Calculated properties

formula, symmetry, system, theory, result
Gd3Si2O8Br, "Ima2, #46", -, DFT (r2SCAN), net moment 0.00 μB per atom
Hf5Al3N, "P6_3/mcm, #193", -, "r2SCAN, with faces that a learned potential relaxed and DFT didn't", "formation energy of a 5 nm particle, from slabs that a learned potential relaxed and DFT didn't -0.453 eV per atom"
Ba3SrTa2O9, "P6_3/m, #176", -, DD-r2SCANH with spin-orbit coupling, excess of the least direct gap over the band gap by DD-r2SCANH 0.04 eV
Li2Mg3Cl8, C2/m, -, "a hybrid's calculation of manganese's light (HSE06 ΔSCF on r2SCAN+U's structure, scaled to measurement)", energy of Mn²⁺'s emission 1.871 eV
Hf24CrSi15, "Imm2, #44", -, DFT (r2SCAN), energy of formation -0.77 eV per atom
Ag12Al11AsSe12S12, "P1, #1", -, r2SCANh, net moment 0.00 μB per atom
MoAlGe, "P3_212, #153", (2-1-11) facet, DFT (r2SCAN), adsorption energy of H2O by r2SCAN -0.63 eV; adsorption energy of NH3 by r2SCAN -1.05 eV; adsorption energy of H2O less that of NH3 by r2SCAN 0.416 eV
AgCuIn2Sn2S8, "Imm2, #44", -, r2SCAN+rVV10, energy of formation -0.58 eV per atom
Cd3Te2S, "P3m1, #156", Bi_Cd center, "the study of a defect (r2SCAN+rVV10, against HSE06's band edges)", "defect's formation energy in mid-gap, under the growth that favours it 0.50 eV; defect's formation energy in mid-gap on its cheapest site, under the growth that favours it 0.50 eV"
Pd6PbTe2, "I4mm, #107", -, DFT (r2SCAN), calculated band gap 0.00 eV
L12 Mn3Ge, "Pm-3m, #221", -, DFT (r2SCAN), "lead of the lowest order, collinear or not, over parallel spins 239 meV per magnetic atom"
Bi5Nb3O15, "Pnc2, #30", -, hybrid DFT (HSE06), calculated least direct gap 2.56 eV
Cs2MgFe(CN)6, "Fm-3m, #225", -, r2SCAN+rVV10, density 3.02 g/cm³; energy above competing phases -10 meV/atom; cohesive energy 5.64 eV/atom
CaWO4, "I4_1/a, #88", (001) facet, "HSE06, as a correction to r2SCAN+U", electron affinity by HSE06 2.99 eV; ionisation energy by HSE06 8.68 eV
AgMg2AlTe4, "I-42m, #121", -, r2SCAN+rVV10, energy of formation -0.71 eV per atom
BaIrAs2, "Cmcm, #63", -, r2SCAN+rVV10, volume 22.6 Å³ per atom